DFT results

r2SCAN+rVV10 predicts that PdNiGe in P4/nmm (+1.5% uniaxial strain along [110]) has a density of states within about 0.2 eV of the Fermi level of 0.161 states/eV per atom, an energy relative to the unstrained cell of 1.922 meV/atom and a uniaxial stress, positive in tension of 3.025 GPa. r2SCAN gives YTlGeBr6 in P312, #149 a lattice constant a of 7.260 Å, a lattice constant c of 7.136 Å, a density of 4.309 g/cm³ and a mean distance to the nearest neighbour of 2.862 Å. vdW-DF3-opt1 predicts that LaInF6 in Fm-3m has a volume of 21.3 Å³/atom. PBEsol gives Cd2Mg2SeTe3 in Pmm2, #25 a bulk modulus of 41 GPa. PET-OMat-S (machine-learned potential) gives α-cristobalite SiO2 in P41212 (+2% uniaxial strain along [001]) a volume of 15.7 Å³/atom. As measured, unstrained SiO2 (P41212) has a volume of 14.11 Å³/atom (10 K, diffraction). PET-OMat-S (machine-learned potential) gives Sn2Te2SeS in Pm, #6 a volume of 31.6 Å³/atom. PBEsol+SOC predicts that intermetallic VCo3Al2 in P4/mmm, #123 (using the ZrCo3Al2 cell parameters) has a calculated band gap of 0.00 eV. r2SCAN gives CaO in Pm-3m an energy relative to the rocksalt structure of 476.6 meV/atom. vdW-DF2 predicts that In4P2AsSb in P3m1, #156 ((0001) in-plane biaxial strain of -2%) has an energy relative to the unstrained cell of 7.303 meV/atom and a mean in-plane stress, positive in tension of -1.860 GPa. PBEsol predicts that hafnium gallium aluminum nitride (Hf4GaAlN2) in P-6m2, #187 (remark: without LO-TO splitting) has a top optical phonon of 548 cm-1. PBEsol gives potassium gold silicide (KAuSi2) in P4/mmm, #123 a lowest optical phonon at the zone centre (negative if imaginary) of 30.46 cm⁻¹. rMGGAC predicts that hafnium zirconium rhodium phosphide (HfZrRh2P2) in R3m, #160 has a mean electron mass of 0.46 m_e. HSE06 gives intermetallic NbPd4 in I4/m, #87 a volume of 15.2 Å³/atom. Stillinger-Weber (force field) gives Cd5Hg2S6Se in Imm2, #44 a shear modulus (Hill average) of 34.45 GPa, a Young's modulus (Hill average) of 87.03 GPa, a Poisson's ratio (Hill average) of 0.263, a longitudinal speed of sound in a polycrystal of 4.305 km/s, a transverse speed of sound in a polycrystal of 2.441 km/s and an elastic Debye temperature of 275.1 K. PET-MAD-S 1.6 (machine-learned potential) predicts that C2GeSi9 in P3m1, #156 has a volume of 17.0 Å³/atom. PET-OMAD-S+D3(BJ) (machine-learned potential) gives Cd2Zn3STe4 in R3m, #160 an energy of formation of -0.33 eV/atom. PBEsol+SOC predicts that CoPdAg2In in P3m1 (+2.4% biaxial strain in the (0001) plane, other dimensions held) has a density of states within about 0.2 eV of the Fermi level of 1.031 states/eV per atom, a largest spin moment on one atom of 1.915 μB and a largest orbital moment on one atom, in size of 0.185 μB. PBEsol predicts that ScInSe2 in Amm2 (on the lattice of PrInSe2) has a calculated band gap of 0.00 eV. PBEsol predicts that Sc4AsSbPBi in P2/m, #10 has an energy of formation of -1.06 eV/atom. PBEsol gives titanium vanadium molybdenum oxide (TiVMo2O6) in R3, #146 (remark: doubtful: it relaxed to a cell whose proportions differ from the given one's by over 8%) a lowest optical phonon at the zone centre (negative if imaginary) of 90.93 cm⁻¹. SCAN+rVV10 gives intermetallic AuPd in P-6m2, #187 a volume of 15.8 Å³/atom. PET-OMat-S+D3(BJ) (machine-learned potential) predicts that Ga3AlN2P2 in Cm (+1.5% uniaxial strain along [010], other dimensions held) (remark: without LO-TO splitting) has a top optical phonon of 561 cm-1. r2SCAN predicts that tungsten titanium molybdenum carbide (WTiMo2C4) in Pmm2, #25 has a density of states within about 0.2 eV of the Fermi level of 0.492 states/eV per atom. PBEsol gives vanadium tantalum niobium carbide (VTa2NbC4) in P4/mmm, #123 an elastic constant C33 of 735.2 GPa, an elastic constant C44 of 177.7 GPa, a Poisson's ratio (Hill average) of 0.223, a longitudinal speed of sound in a polycrystal of 7.567 km/s, a transverse speed of sound in a polycrystal of 4.520 km/s and an elastic Debye temperature of 679.9 K. HSE06 gives zinc telluride (ZnTe) (remark: doubtful: it includes the strain energy of another functional's geometry) an energy of formation of -0.61 eV/atom. Measurements on ZnTe (F-43m) find a formation enthalpy of -0.618 eV per atom (at 298 K). HSE06 predicts that Nb4V2C3 in P31m has an energy of formation of -0.60 eV/atom. PBEsol predicts that vanadium sulfide (V2S3) in R-3c, #167 (remark: without LO-TO splitting) has a top optical phonon of 442 cm-1. r2SCAN gives francium lutetium silver iodide (Fr2LuAgI6) in Fm-3m, #225 a mean electronic relative permittivity of 4.010, a long-wavelength refractive index (mean over directions) of 2.002 and a birefringence (extraordinary less ordinary index) of 0.000. PBEsol gives rhombohedral LiNbO3 in R3c, #161 ((0001) in-plane biaxial strain of +1%) a static permittivity of 40.7. When unstrained LiNbO3 (R3c) is measured, the static permittivity is 28 (single crystal, 298 K, component along modulating field). r2SCAN predicts that KNaO6At2 in R3, #146 has a lowest optical phonon at the zone centre (negative if imaginary) of 79.18 cm⁻¹, a mean electronic relative permittivity of 4.840, a long-wavelength refractive index (mean over directions) of 2.200 and a birefringence (extraordinary less ordinary index) of -0.084. PET-OMat-S (machine-learned potential) gives niobium ruthenium silicide (NbRuSi) in P-6m2, #187 (+3% (10-10) biaxial strain, out-of-plane dimension fixed) (remark: without LO-TO splitting) a top optical phonon of 329 cm-1. rigid-ion Morse (force field) gives pseudobrookite-type Al2TiO5 ((100) in-plane biaxial strain of +1.5%) (remark: doubtful: it relaxed to a cell whose proportions differ from the given one's by over 8%) an energy relative to the unstrained cell of 2.736 meV/atom and a mean in-plane stress, positive in tension of 2.749 GPa.